| Formula | Symmetry | System | Functional | Remark | Result | expt. |
|---|---|---|---|---|---|---|
| LaZnSi (11-20) surface | P-6m2, No. 187 | 4.2 Å slab | r²SCAN+SOC | - | work function Φ 3.36 eV | - |
| La3Ga2Ge4 | - | thin film exposing the (001) face, thickness: approx. 8 Å, indexing: ordered cell | DFT-PBEsol | - | work function Φ 4.00 eV | - |
| SrZn | Pnma, No. 62 | neutral zinc vacancy (V_Zn), supercell of 32 atoms, under strontium-rich conditions | r²SCAN+rVV10 | - | formation enthalpy 0.42 eV | - |
| Ga3NAs2 | Pmm2 | neutral N vacancy, 24-atom cell | DFT-HSE06 | - | theoretical energy gap between occupied and unoccupied states 0.000 eV | - |
| Fe2Co | P-3m1 | (11-20) surface, 7.9 Å film | MEAM (force field) | - | E_surf 2.40 J/m2 | - |
| trirutile-type NiTa2O6 (100) surface | - | 7.1 Å slab | DFT-HSE06 | - | maximum site-projected spin moment 1.755 Bohr magnetons | - |
| WGe2 | I4/mmm, No. 139 | magnesium-on-tungsten substitution (Mg_W), substituted fraction x = 1/9 | r²SCAN+SOC | - | near-Fermi-level density of states (DOS, window half-width ≈ 0.4 eV) 0.242 states/eV per atom | - |
| YTaN2O | Pmc21, No. 26 | - | DFT-HSE06 | - | theoretical energy band gap 2.42 eV | YTaN2O (alloy, Pnma): band gap = 2.1 eV (diffuse reflectance) |
| MgGa2Al2 (100) surface | I4/mmm, No. 139 | 4.1 Å slab | PBEsol+D3(BJ) | doubtful: it includes the strain energy of another functional's geometry | E_surf 1.18 J/m2 | - |
| CuZn3Ga | Cmcm | (010) surface, 23.0 Å film | optPBE-vdW | - | theoretical energy band gap 0.00 eV | - |
| Ga6AlAs4Sb3 | Cm | neutral Al-on-Sb antisite (site 2 of 3), 42-atom cell | DFT-PBEsol | - | theoretical energy gap between occupied and unoccupied states 0.000 eV | - |
| MoAl5 | R-3c, No. 167 | zirconium-on-molybdenum substitution (Zr_Mo), substituted fraction x = 1/8 | BEEF-vdW | - | near-Fermi-level density of states (DOS, window half-width ≈ 0.4 eV) 0.243 states/eV per atom | - |
| BaCuCoF6 | C2, No. 5 | - | DFT-PBEsol | - | G_Hill 16.55 GPa; E_VRH 45.49 GPa; maximum site-projected spin moment 2.750 Bohr magnetons; Voigt-Reuss-Hill Poisson ratio ν_VRH 0.375; longitudinal sound velocity v_l (polycrystalline) 4.289 km/s; polycrystalline transverse sound velocity 1.919 km/s | - |
| Pt2PdGe4 (11-20) surface | R-3m, No. 166 | 9.9 Å slab | DFT-PBEsol | - | theoretical energy band gap 0.00 eV | - |
| wadsleyite (Mg2SiO4) | - | indium-on-magnesium substitution (In_Mg) (site 1 of 3), substituted fraction x = 1/8 | DFT-r2SCAN | - | lattice parameter a 5.821 Å; lattice parameter b 11.61 Å; cell parameter along the c axis 8.391 Å; average distance from the dopant site to its 6 nearest neighbors 2.259 Å; volumetric strain based on volume per atom 5.374 % | - |
| YAgS2 | P2/m | (100) surface, 13.0 Å film | DFT-r2SCAN | - | electron affinity (EA) 2.79 eV | - |
| Ti3Mo3Al2 | R32 | (10-10) surface, 6.1 Å film | DFT-PBEsol | - | work function Φ 4.03 eV | - |
| V3SnO8 | P2, No. 3 | tantalum-on-vanadium substitution (Ta_V) (site 2 of 3), substituted fraction x = 1/6 | HSEsol | - | total magnetization of the cell 6 Bohr magnetons; maximum site-projected spin moment 1.783 Bohr magnetons | - |
| V2RhC | P63/mmc | (11-20) surface, 5.7 Å film | DFT-HSE06 | - | theoretical energy band gap 0.00 eV | - |
| Pb2SnSTe2 (11-20) surface | P-3m1, No. 164 | 8.8 Å slab | DFT-PBEsol | - | E_vac − E_VBM 4.52 eV | - |
| Ca8Sb5Te | I-4, No. 82 | tin-on-antimony substitution (Sn_Sb) (site 1 of 2), substituted fraction x = 1/10 | DFT (LDA) | doubtful: it includes the strain energy of another functional's geometry | substitution energy E_sub 1.33 eV | - |
| Hf3ZrN4 | R3m, No. 160 | neutral hafnium vacancy (V_Hf) (site 1 of 3), supercell size: 32 atoms | rMS-RPBEl | - | near-Fermi-level density of states (DOS, window half-width ≈ 0.4 eV) 0.302 states/eV per atom | - |
| TiMn2O6 | P-31m | (10-10) surface, 12.4 Å film | PBEsol+DMFT | not the ground state | highest long-lived on-site d-electron moment in the paramagnetic (PM) phase 2.890 Bohr magnetons; maximum instantaneous local moment of a d shell 3.103 Bohr magnetons | - |
| GeSi2 | Fmmm, No. 69 | neutral germanium vacancy (V_Ge) (next to 4 Si), supercell of 60 atoms, under silicon-rich conditions | DFT-PBEsol | doubtful: a label or description may not fit the structure that was computed | formation enthalpy 3.22 eV | - |